1. orthorhombic ordered W0.8Mo0.2N (Amm2, No. 38), +2% uniaxial strain along [010]: CHGNet 0.3.0 (machine-learned potential) volume 10.4 Å^3/atom
2. tetragonal Mo2Co2Ni intermetallic (I4/mmm, No. 139), +0.75% biaxial strain in the (110) plane: CHGNet 0.3.0 (machine-learned potential) volume 12.8 Å^3/atom
3. α-Mg3Bi2 (P-3m1, No. 164): r2SCAN volume 27.9 Å^3/atom
4. trigonal ZrSi3C4 (P3m1, No. 156): MACE-MPA-0 (machine-learned potential) volume 12.0 Å^3/atom
5. orthorhombic Nb2OC (Imm2, No. 44): SevenNet-0 (machine-learned potential) volume 11.5 Å^3/atom
6. GeSi4C5 (I-4m2), +1.6% biaxial strain in the (001) plane: PET-OMat-S (machine-learned potential) volume 11.0 Å^3/atom
7. orthorhombic GaAlNP (Pmm2, No. 25), -1% biaxial strain in the (010) plane: PBE volume 15.3 Å^3/atom
8. cubic Ca6N2SbAs (Fm-3m, No. 225), -2.4% biaxial strain in the (110) plane: PET-OMat-S (machine-learned potential) volume 21.6 Å^3/atom
9. monoclinic Hf2ZrSiO8 (P2, No. 3): MACE-MPA-0 (machine-learned potential) volume 12.9 Å^3/atom
10. rhombohedral NaZn2BO3F2 (R32, No. 155), at 5 GPa: PBEsol volume 11.3 Å^3/atom
11. Na5Cl3Br2 (Immm): PBEsol volume 23.5 Å^3/atom
12. rhombohedral ordered Cd0.75Hg0.25Se (R-3m, No. 166): r2SCAN volume 23.2 Å^3/atom
13. monoclinic Cu4SiCO6 (C2, No. 5), at 8 GPa: PET-OMat-S (machine-learned potential) volume 12.5 Å^3/atom
14. tetragonal cesium erbium selenide CsErSe4 (P4/nbm, No. 125), +0.8% uniaxial strain along [001]: SevenNet-l3i5 (machine-learned potential) (remark: not the ground state) volume 30.3 Å^3/atom
15. beta-NiMn: WC volume 11.9 Å^3/atom [experiment: volume 13.23 Å³/atom (diffraction)]
16. CoVO4 (Cmmm), +0.5% biaxial strain in the (010) plane: CHGNet 0.3.0 (machine-learned potential) volume 10.1 Å^3/atom
17. hexagonal-diamond Ge (P6_3/mmc, No. 194): LDA volume 22.1 Å^3/atom [experiment: Ge (Fd-3m): volume 22.64 Å³/atom (298 K, diffraction)]
18. tetragonal lanthanum scandium aluminum oxide La2ScAlO6 (P4/mmm, No. 123): PET-OMat-S (machine-learned potential) volume 12.3 Å^3/atom
19. Pb2ZrTiO6 (P4/mmm): PBE volume 13.6 Å^3/atom
20. BaMgVO4 (I4mm): LDA volume 13.4 Å^3/atom
21. tetragonal lithium barium gallium phosphide LiBaGaP2 (I-4m2, No. 119), +2% uniaxial strain along [001]: PBE+D3 volume 21.3 Å^3/atom
22. rhombohedral FePd intermetallic (R-3m, No. 166), at 1.5 GPa: AM05 volume 13.1 Å^3/atom
23. monoclinic tantalum niobium nitride Ta5NbN3 (Cm, No. 8): r2SCAN volume 13.4 Å^3/atom
24. rhombohedral Zr2CN (R-3m, No. 166): PET-OMAD-S (machine-learned potential) volume 12.2 Å^3/atom
25. Al4P3As (Cm), -1.2% uniaxial strain along [010]: GFN1-xTB (tight binding) volume 21.3 Å^3/atom
26. monoclinic yttrium scandium nitride Y2Sc3N5 (C2/m, No. 12), -1.5% biaxial strain in the (001) plane: MACE-MPA-0+D3(BJ) (machine-learned potential) volume 12.3 Å^3/atom
27. orthorhombic HfZr2SiO8 (C222, No. 21): PBE volume 12.9 Å^3/atom
28. SnSi4C5 (P3m1), at 1.5 GPa: r2SCAN volume 11.3 Å^3/atom
29. hexagonal tungsten platinum sulfide W3PtS8 (P-6m2, No. 187): GFN1-xTB (tight binding) volume 16.9 Å^3/atom
30. rhombohedral Hf2CN (R-3m, No. 166), +3% biaxial strain in the (11-20) plane: PBEsol volume 12.3 Å^3/atom
31. trigonal indium gallium aluminum phosphide In2Ga5AlP8 (P3m1, No. 156), +3% uniaxial strain along [1-100]: GFN1-xTB (tight binding) volume 23.4 Å^3/atom
32. alpha-Sc: LDA (remark: doubtful) volume 22.5 Å^3/atom [experiment: volume 24.81 Å³/atom (diffraction)]